Calculations on PtAuInBi (#11) with r2SCAN meta-GGA yield a V/N of 22.2 A^3/atom.
With r2SCAN+rVV10, we obtain for CsK2As (#225) a V/N of 34.2 A^3/atom.
Calculations on KCoAs (#129) with r2SCAN meta-GGA yield a V/N of 27.0 A^3/atom.
Calculations on Na2LiTaNb2O6 (#194) with r2SCAN meta-GGA yield a V/N of 10.4 A^3/atom.
Calculations on Ba2Cu3O5 (#65) with r2SCAN+U yield a V/N of 15.0 A^3/atom.
With r2SCAN meta-GGA, we obtain for Sr4In2S5 (R-3m) a V/N of 27.4 A^3/atom.
With r2SCAN+D4, we obtain for NbSI3 (#5) a V/N of 36.7 A^3/atom.
With vdW-DF3-opt2, we obtain for NbTeS4 (#14) a V/N of 24.9 A^3/atom.
Calculations on HfZrCo2Sb2 (P-4m2) with r2SCAN meta-GGA yield a V/N of 18.4 A^3/atom.
With HSE06 hybrid DFT, we obtain for PdGe2O6 (P-31m) a V/N of 9.5 A^3/atom.
With r2SCAN meta-GGA, we obtain for Cu3AgP8 (Pc) a V/N of 16.8 A^3/atom.
Calculations on ReRuOs2 (#187) with r2SCAN meta-GGA yield a V/N of 14.1 A^3/atom.
With r2SCAN+U, we obtain for Lu2CuO4 (I4/mmm) a V/N of 11.7 A^3/atom.
With r2SCAN meta-GGA, we obtain for CeBiNSe2 (P4/nmm) a V/N of 24.3 A^3/atom.
With r2SCAN meta-GGA, we obtain for brannerite-type MgV2O6 (C2/m) a V/N of 11.2 A^3/atom. As measured, it has a volume of 11.28 Å³/atom (diffraction).
With r2SCAN+U, we obtain for Na2NiHfO4 (#10) a V/N of 11.3 A^3/atom.